Computed values

r2SCAN+D3(BJ) run on ordered Mg0.75Cd0.25Te (space group #215), external pressure of 4 GPa finished: theoretical band gap = 2.66 eV [experiment: Mg0.75Cd0.25Te (alloy, F-43m): band gap 2.8 eV (film)]
GGA-PBEsol run on MgAu4Sn (space group #216) finished: theoretical band gap = 0.00 eV
HSE run on Mg3STe2 (space group Imm2) finished: theoretical band gap = 2.81 eV
HSE run on SrHOI (space group #186), -3% biaxial strain in (0001), no Poisson relaxation finished: theoretical band gap = 4.62 eV
HSE run on ordered MgSi0.75Ge0.25N2 (space group #1), uniaxial [010] strain of +1.2% finished: theoretical band gap = 5.09 eV
BEEF-vdW run on CoRuPd2Si2 (space group #115) finished: theoretical band gap = 0.00 eV
r²SCAN run on Hg3SSe2 (space group #156), uniaxial [11-20] strain of -2.4% finished: theoretical band gap = 0.00 eV
HSE run on Sc3Ir2Cu (space group #123) finished: theoretical band gap = 0.00 eV
M08-HX run on ordered AlP0.5As0.25Sb0.25 (space group #82) finished: theoretical band gap = 3.73 eV
r2SCAN0 run on NaS (space group #2), lattice parameters set to NaSe values finished: theoretical band gap = 3.68 eV
r²SCAN run on Fe7Pt (space group #229), lattice parameters set to Fe7Ni values finished: theoretical band gap = 0.00 eV
vdW-DF-C09 run on Ti8Mo2NiPt (space group #139) finished: theoretical band gap = 0.00 eV
PBEsol+D3(BJ) run on BaAlGaSe4 (space group #40), uniaxial [001] strain of -1.5% finished: theoretical band gap = 2.41 eV
HSE06+D3(BJ) run on InPS3 (space group Cmc21) finished: theoretical band gap = 0.81 eV
DFT-LDA run on Co2AlSi2 (space group #164), +3% biaxial strain in (0001), no Poisson relaxation finished: theoretical band gap = 0.00 eV
r2SCAN+D3(BJ)-ATM+SOC run on SrZrO3 (space group #62), +2% biaxial strain in (001), no Poisson relaxation finished: theoretical band gap = 4.13 eV
HSEsol run on SnO2 (space group #82) finished: theoretical band gap = 4.04 eV [experiment: SnO2 (phase not stated): band gap 3.6 eV (macroscopic bulk)]
GLLB-SC run on SrPbSO6 (space group #149), lattice parameters set to CaPbSO6 values finished: theoretical band gap = 3.55 eV
GW (G0W0@HSE06) run on FeAuF6 (space group #148), +1.6% biaxial strain in (10-10), no Poisson relaxation finished: theoretical band gap = 3.43 eV
HSE run on Pb2TeSe4S2 (space group #5) finished: theoretical band gap = 0.00 eV
HISS run on MoO3-II (space group P21/m), +1.5% biaxial strain in the (001) plane finished: theoretical band gap = 4.16 eV [experiment: unstrained MoO3 (orthorhombic alpha-MoO3, Pnma): band gap 3.2 eV]
HSE run on La2IrTe (space group #166) finished: theoretical band gap = 0.00 eV
HSE run on Ni5GeGa (space group P4/mmm) finished: theoretical band gap = 0.00 eV
AM05 run on Y2ScN3 (space group #71) finished: theoretical band gap = 0.00 eV
HSE12 run on Ti3C2Ge (space group P63/mmc) finished: theoretical band gap = 0.00 eV [experiment: band gap 0 eV (MAX phase, a metal, no gap)]
HSE03 run on NiCo2Si2 (space group #156), lattice parameters set to NiCo2Ge2 values finished: theoretical band gap = 0.00 eV
r²SCAN run on Er2Ni2Al (space group #71) finished: theoretical band gap = 0.00 eV
DD-RSH-CAM run on AgCdI3 (space group #12) finished: theoretical band gap = 3.56 eV
AM05 run on In3AsS3 (space group #8), uniaxial [001] strain of +3% (remark: doubtful: the gap is so narrow that the bands may be crossed or inverted) finished: theoretical band gap = 0.11 eV
DFT-LDA run on In2GaAs3 (space group #156), lattice parameters set to In2GaP3 values (remark: doubtful: the gap is so narrow that the bands may be crossed or inverted) finished: theoretical band gap = 0.12 eV
MGGAC run on KSeO2Cl (space group #11) finished: theoretical band gap = 2.46 eV
HSE run on WMo2AlC2 (space group #194) finished: theoretical band gap = 0.00 eV